First-principles data

When the (112̄0) surface of Be₂YN₂Br in P6̄m2, hexagonal (7.8 Å thick) is calculated with PBE (remark: doubtful: the cells may differ in a second way, such as a distortion that only some of them made, so their differences needn't come from the stated change), the calculated band gap is 0.78 eV.

When Mg₂CdZnO₄ in P3m1, trigonal is calculated with HSE06@PBE, the calculated band gap is 2.36 eV.

We ran HSE06@PBE on a sheet of Pb₂Ge₂SSe₂Te and found that its calculated band gap is 1.58 eV.

We ran HSE06 on NaScAg₂AsP in P321, trigonal (remark: doubtful: the step to a band edge, which was taken from another method's bands, may not hold here) and found that its calculated band gap is 0.00 eV.

We ran PBEsol on the (100) surface of PtF₄ in Fdd2, orthorhombic (13.9 Å thick) and found that its calculated band gap is 0.94 eV.

We ran PBE on RhCo in Amm2, orthorhombic and found that its calculated band gap is 0.00 eV.

When Mg₂SnSiN₄ in Pc, monoclinic is calculated with PBEsol, the calculated band gap is 2.30 eV.

When the (010) surface of baddeleyite TiO₂ (4.9 Å thick) is calculated with PBEsol, the calculated band gap is 2.88 eV. As measured, bulk TiO2 (tetragonal) has a band gap of 3.05 eV.

We ran WC on the (001) surface of B1 ScN (6.8 Å thick) (remark: doubtful: the gap is so narrow that the bands may be crossed or inverted) and found that its calculated band gap is 0.09 eV. Experiment gives bulk ScN (Fm-3m) a band gap of 0.9 eV.

When InAlO₃ in R3m, rhombohedral is calculated with PBEsol, the calculated band gap is 2.15 eV.

We ran PBE on Al2GaB3N3P3 in P31m and found that its calculated band gap is 1.00 eV.

When the (0001) surface of ordered W₀.₈Mo₀.₂ in R3̄m, rhombohedral (9.1 Å thick) is calculated with PBE, the calculated band gap is 0.00 eV.

We ran rVV10 on the (100) surface of Hf3Ge2 in P4/mbm (7.1 Å film) and found that its calculated band gap is 0.00 eV. As measured, bulk Hf3Ge2 (P4/mbm) has a band gap of 0 eV (metallic, no gap).

We ran HSE06@PBE on NaLiTaNbS6 in R3 and found that its calculated band gap is 1.86 eV.

When the (112̄0) surface of Ga₂CO in P3m1, trigonal (5.0 Å thick) is calculated with r2SCAN, the calculated band gap is 0.00 eV.

We ran HSE06@PBE on SrMgAlTaO₆ in F4̄3m, cubic and found that its calculated band gap is 3.49 eV.

When Bi4O4Cl3Br in Amm2 is calculated with HSE06, the calculated band gap is 3.40 eV.

When the (100) surface of Ga₂AlP₃ in I4̄m2, tetragonal (3.9 Å thick) is calculated with HSE06@PBE, the calculated band gap is 2.77 eV.

We ran optB88-vdW on the (110) surface of Nb₂WCrN₂ in P4mm, tetragonal (4.3 Å thick) (remark: doubtful) and found that its calculated band gap is 0.00 eV.

When the (100) surface of rutile GeO2 in P42/mnm (13.3 Å film) is calculated with HSE06@PBE, the calculated band gap is 3.75 eV. As measured, bulk GeO2 (rutile, P42/mnm) has a band gap of 4.68 eV (10 K, optical absorption).

When the (110) surface of orthorhombic tridymite (SiO₂) in C222₁, orthorhombic (13.1 Å thick) is calculated with HSE06@PBE, the calculated band gap is 3.95 eV. When bulk SiO2 (amorphous, fused silica) is measured, the band gap is 9.0 eV (298 K).

We ran HSE06@PBE on SrHfO₃ in Imma, orthorhombic and found that its calculated band gap is 5.77 eV. As measured, SrHfO3 (cubic perovskite, Pm-3m) has a band gap of 6.1 eV.

We ran LDA on ordered Sn₀.₅Ge₀.₅Se₂ in P2/m, monoclinic and found that its calculated band gap is 0.00 eV.

We ran HSE06@PBE on the (112̄0) surface of h-MgO in P6₃/mmc, hexagonal (7.0 Å thick) and found that its calculated band gap is 4.59 eV. Experiment gives bulk MgO (Fm-3m) a band gap of 7.8 eV.

We ran PBEsol on the (11-20) surface of BAlP2 in R3m (8.8 Å film) and found that its calculated band gap is 0.39 eV.

We ran PBE+D3(BJ) on wurtzite AlAs and found that its calculated band gap is 1.71 eV. As measured, AlAs (F-43m) has a band gap of 2.23 eV.

We ran r2SCAN on B20 RhSn and found that its calculated band gap is 0.00 eV.

We ran PBE on a (110) film of CoGa (~12 Å thick, outermost Ga replaced by Ti) and found that its calculated band gap is 0.00 eV.

We ran HSE06@PBE on NaNbO₃ in R3c, rhombohedral and found that its calculated band gap is 4.57 eV. In the lab, NaNbO3 (Pbcm) shows a band gap of 3.4 eV (photoconductivity).

We ran PBEsol on a sheet of Ge5S7Se3 (remark: doubtful: the gap is so narrow that the bands may be crossed or inverted) and found that its calculated band gap is 0.04 eV.

When the (110) surface of rock-salt CaO in Fm3̄m, cubic (5.1 Å thick) is calculated with HSE06@PBE, the calculated band gap is 2.84 eV. In the lab, bulk CaO (Fm-3m) shows a band gap of 6.9 eV (direct, optical).

When t-HfO₂ is calculated with GW (G0W0 from PBEsol), the calculated band gap is 6.15 eV. In the lab, HfO2 (phase not stated) shows a band gap of 5.8 eV (approximate).